Simulation summary

Formula  Space group  System  Theory  Remark  Electron affinity [eV]  expt.
SnGeSSe3  Cm  sheet, 1 layer  PBE+D3(BJ)  doubtful  5.62  -
Cu2InAlO4  P-3m1  (10-10) facet, 13.3 Å thick  DFT (PBEsol)  -  4.51  -
zinc-blende CdTe  F-43m  (110) surface, 16.1 Å film  DFT (PBEsol)  -  4.10  CdTe (zinc blende, F-43m): electron affinity = 4.28 eV (300 K)
Ga3As2Sb  I-4m2  (100) surface, 10.3 Å film  DFT (PBE)  -  4.05  -
CaC2-type SrC2  -  (110) facet, 11.6 Å thick  HSE06@PBE  -  2.55  -
CdGeI4  Pm  two-dimensional structure, number of layers: 1  PBE+D3(BJ)  -  3.91  -
CaF2  Pmc2_1  (010) facet, 4.2 Å thick  DFT (PBEsol)  -  2.53  -
cassiterite (SnO2)  -  (100) facet, 7.2 Å thick  DFT-LDA  -  6.71  SnO2 (P42/mnm): electron affinity = 4.5 eV
zinc-blende SiGe  F-43m  (110) surface, 7.9 Å film, hydrogen-capped  r2SCAN meta-GGA  -  3.22  -
BiSbTe3  -  two-dimensional structure  DFT (PBEsol)  -  4.37  -
AlBN2  R3m  (11-20) facet, 14.2 Å thick  DFT (PBEsol)  doubtful: the cells may differ in a second way, such as a distortion that only some of them made, so their differences needn't come from the stated change  2.48  -
SnGeSTe  R3m  (11-20) facet, 8.2 Å thick  DFT (PBEsol)  -  4.05  -
Ga2AlAs2Sb  I-4m2  (100) facet, 6.3 Å thick  PBE+D3(BJ)  -  4.73  -
WSeTe  -  neutral tellurium vacancy in a sheet, 36-atom simulation cell  DFT (PBEsol)  doubtful  4.22  -
InGa2N3  Cmc2_1  (100) facet, 14.9 Å thick  revPBE+D3(BJ)  -  4.71  -
Hf3S4Se2  C2/m  two-dimensional structure, 2 monolayers  DFT-LDA  -  5.43  -
ordered InTe0.5Se0.5  P6_3mc  two-dimensional structure, number of layers: 1  rev-vdW-DF2  doubtful  4.46  -
Ba2LaNbO6  C2/m  (010) facet, 9.2 Å thick  DFT (PBE)  -  2.92  -
zinc-blende AlSb  -  (110) facet, 13.2 Å thick  HSE06@PBE  -  3.89  electron affinity = 3.6 eV (single crystal, (110) face, 300 K)
rhombohedral WS2  -  two-dimensional structure, 5 monolayers  r²SCAN+D3(BJ)-ATM  doubtful  4.18  -
RbGaF4  -  slab cut parallel to the (100) plane, film thickness ~7 Å, plane indexed on the ordered lattice, H replacing the outermost F atoms  DFT (PBE)  -  1.21  -
CoNiBr4  P2/m  two-dimensional structure, 2 monolayers  RPBE  -  5.38  -
zinc-blende GaP  F-43m  (110) facet, 9.7 Å thick  DFT (PBEsol)  -  4.46  electron affinity = 3.74 eV ((110) face, photoemission ionisation energy less the band gap)
AlInGa4As6  Cm  (010) facet, 12.2 Å thick  DFT-LDA  -  4.28  -
In2AlPAs2  Cm  (010) surface, 8.3 Å film  DFT (PBE)  -  3.86  -
LiInAsCl  R3m  (11-20) facet, 8.4 Å thick  HSE06@PBE  -  3.35  -
AlAs  Pa-3  (001) surface, 7.0 Å film  HSE06@PBE  -  3.62  AlAs (F-43m): electron affinity = 3.5 eV (300 K)
CdSe  -  slab cut parallel to the (10-10) plane, roughly 8 Å in thickness, outermost Se sites occupied by S  SCAN  -  4.42  -
CO2  P3121  (0001) surface, 7.7 Å film  DFT (PBEsol)  -  3.82  -
zinc-blende GaBi  -  (110) facet, 9.0 Å thick  r2SCAN meta-GGA  -  3.92  -
Bi2Te3  R-3m  two-dimensional structure, 3 monolayers  r²SCAN+rVV10  -  4.44  Bi2Te3 (R-3m): electron affinity = 5.2 eV
tetragonal GeO2  -  (100) facet, 13.3 Å thick  PBE+D3(BJ)  -  6.29  -